DFT results

Measurements on ZnGeP2 (I-42d) find a band gap of 2.1 eV (chalcopyrite). With HSEsol, we obtain for chalcopyrite ZnGeP2 (I-42d) a calculated width of the largest electronic gap close to E$_F$ of 1.806 eV and a calculated E$_{LUMO}$ − E$_{HOMO}$ of 1.806 eV. With vdW-DF-cx, we obtain for $\mathrm{S_{Se}}$ (site 1 of 4) in KSb$_2$Se$_4$ (P-1) (substituted fraction x = 1/16) (remark: doubtful: it includes the strain energy of another functional's geometry) an energy of substitution of -0.21 eV. Calculations on $\mathrm{S_{C}}$ (site 3 of 3) in TaNb$_5$C$_6$ (R32) (substituted fraction x = 1/12) with DFT (r2SCAN) yield an energy of substitution of 0.89 eV. With rVV10, we obtain for Nb$_2$MoSe$_4$Te$_2$ (P3m1) a spin polarization near the Fermi level of -5.86 % and a maximum local spin moment of 0.338 Bohr magnetons. With DFT (r2SCAN), we obtain for the (010) face of Hf$_2$Mo$_3$Si$_4$ (P2$_1$/c) (d$_{slab}$ = 6.7 Å) a N(E) within ~0.2 eV of E$_F$ of 0.469 states/eV per atom. Calculations on neutral $\mathrm{Zr_{Zn}}$ in HfZrMoZn (P4mm) (32-atom supercell) with DFT (r2SCAN) yield a N(E) within ~0.4 eV of E$_F$ of 0.813 states/eV per atom. Calculations on Si$_{11}$C (P-4m2) with DFT (r2SCAN) yield a unit-cell parameter a of 3.720 Å and a length of lattice vector c of 15.87 Å. Calculations on γ-MoC (P-6m2) with vdW-DF3-opt1 yield a N(E) within ~0.4 eV of E$_F$ of 0.236 states/eV per atom. Calculations on a neutral As vacancy (site 2 of 3) in Al6As5Sb (C222) (24-atom cell) with r2SCAN+D4 (remark: doubtful: the moment doesn't fit the electron count, so bands are partly filled on this k-mesh) yield a total magnetization of the cell of 0.778 Bohr magnetons and a maximum local spin moment of 0.086 Bohr magnetons. Calculations on BaRh$_2$Zn (R-3m) with hybrid DFT (HSE06) yield a calculated bandgap energy of 0.00 eV. With hybrid DFT (HSE06), we obtain for $\mathrm{Fe_{Cu}}$ in CuNb$_2$O$_6$ (P-1) (substituted fraction x = 1/4) (remark: not the ground state) a calculated E$_{LUMO}$ − E$_{HOMO}$ of 0.240 eV, a total magnetization of the cell of 7 Bohr magnetons and a maximum local spin moment of 4.207 Bohr magnetons. With DFT (r2SCAN), we obtain for the (001) face of Mg$_4$Co (C2/c) (d$_{slab}$ = 11.7 Å) a N(E) within ~0.2 eV of E$_F$ of 0.467 states/eV per atom, a spin polarization near the Fermi level of -6.92 % and a maximum local spin moment of 1.361 Bohr magnetons. Calculations on BaPdO3 (P63mc) with BLYP yield a volume of 16.3 A^3/atom. Calculations on the (11-20) face of CuZnTe$_2$ (P3m1) (d$_{slab}$ = 6.2 Å) with DFT (PBEsol) yield a N(E) within ~0.2 eV of E$_F$ of 0.743 states/eV per atom. With hybrid DFT (HSE06), we obtain for Mg$_3$Hg$_2$Se$_5$ (I-4m2) a unit-cell parameter a of 4.288 Å, a length of lattice vector c of 30.01 Å, a crystallographic density D$_x$ of 5.231 g/cc, a mean nearest-neighbour (NN) spacing of 2.607 Å and a shortest nearest-neighbor distance of 2.579 Å. Calculations on the (001) face of HgP$_2$ (P4$_3$2$_1$2) (d$_{slab}$ = 4.9 Å) with PET-MAD-S 1.6 (machine-learned potential) yield a surface formation energy of 0.42 J/m2. With HSE12, we obtain for the (110) surface of Zr5TiZn4 (P4/mmm) (6.9 Å film) (remark: doubtful: it includes the strain energy of another functional's geometry) a surface formation energy of 1.85 J/m2. Calculations on neutral $\mathrm{H_{i}}$ in SrSbAsO$_6$ (P312) (27-atom supercell) with DFT (PBEsol) yield a total magnetization of the cell of 0.998 Bohr magnetons and a maximum local spin moment of 0.182 Bohr magnetons. Calculations on Cs$_2$KCrBr$_6$ (Fm-3m) with DFT (r2SCAN) yield a net magnetic moment μ of 0.30 μB per atom. Calculations on MgBeC (F-43m) with r2SCAN+D3(BJ) yield a volume of 9.8 A^3/atom. Calculations on La$_4$Te$_7$ (Cmm2) with DFT (PBEsol) (remark: doubtful: it relaxed to a cell whose proportions differ from the given one's by over 8%) yield a N(E) within ~0.4 eV of E$_F$ of 0.158 states/eV per atom. Calculations on $\mathrm{S_{O}}$ (next to 1 Co) in Sr$_4$TiCoO$_8$ (Cmmm) (substituted fraction x = 1/16) with hybrid DFT (HSE06) yield a calculated width of the largest electronic gap close to E$_F$ of 2.041 eV, a calculated E$_{LUMO}$ − E$_{HOMO}$ of 2.041 eV, a total magnetization of the cell of 2 Bohr magnetons and a maximum local spin moment of 1.020 Bohr magnetons. Experimentally, Fe3Al (Fm-3m) has an ordered moment of 2.14 μB (for Fe, Fe I site). With DFT (r2SCAN), we obtain for D03 Fe$_3$Al a N(E) within ~0.4 eV of E$_F$ of 0.758 states/eV per atom, a spin polarization near the Fermi level of -55.73 % and a maximum local spin moment of 2.666 Bohr magnetons. Calculations on neutral $\mathrm{Vac_{Rh}}$ in LaRhGa (P6$_3$/mmc) (24-atom supercell, elemental reference states) with DFT (r2SCAN) yield a defect formation enthalpy ΔH$_f$ of 1.95 eV. Calculations on the (110) face of Hf$_4$ZrC$_2$N$_3$ (I4mm) (d$_{slab}$ = 6.8 Å) with DFT (PBEsol) yield a calculated bandgap energy of 0.00 eV. With DFT (r2SCAN), we obtain for the (10-10) face of Nb$_2$W$_4$Mo$_3$ (P-3m1) (d$_{slab}$ = 7.8 Å) a mean nearest-neighbour (NN) spacing of 2.623 Å, a film thickness measured between the outermost atomic centers of 6.398 Å and a shortest nearest-neighbor distance of 2.546 Å. With DFT (PBEsol), we obtain for neutral $\mathrm{Ge_{Sn}}$ (site 1 of 2) in SnGe$_5$ (P3m1) (48-atom supercell) a calculated E$_{LUMO}$ − E$_{HOMO}$ of 0.000 eV. With PET-OMat-S (machine-learned potential), we obtain for CsRb$_3$Au$_4$ (R-3m) a Hill-averaged shear modulus G$_H$ of 6.86 GPa, an isotropic Young's modulus in the Voigt–Reuss–Hill (VRH) scheme of 17.22 GPa, an elastic stiffness constant C$_{11}$ of 20.97 GPa, an elastic stiffness constant C$_{12}$ of 7.03 GPa, an elastic stiffness constant C$_{13}$ of 7.44 GPa and an elastic stiffness constant C$_{33}$ of 19.87 GPa. Calculations on ZnHg5Te6 (P31m) with DFT (r2SCAN) yield a volume of 34.3 A^3/atom. With DFT (r2SCAN), we obtain for a Vac_H⁰ center (1-fold site) in tetragonal Rb3MnH5 (I4/mcm) (36-atom supercell) (remark: not the ground state) a maximum local spin moment of 3.673 Bohr magnetons. Experimentally, bulk IrIn3 (P42/mnm) has a band gap of 0 eV (metallic, no gap). Calculations on the (010) face of IrIn$_3$ (Cmcm) (d$_{slab}$ = 9.6 Å) with hybrid DFT (HSE06) yield a calculated bandgap energy of 0.00 eV. Calculations on the (001) face of CoPSe (Pbca) (d$_{slab}$ = 16.6 Å) with hybrid DFT (HSE06) yield a calculated minimum direct band gap of 1.486 eV.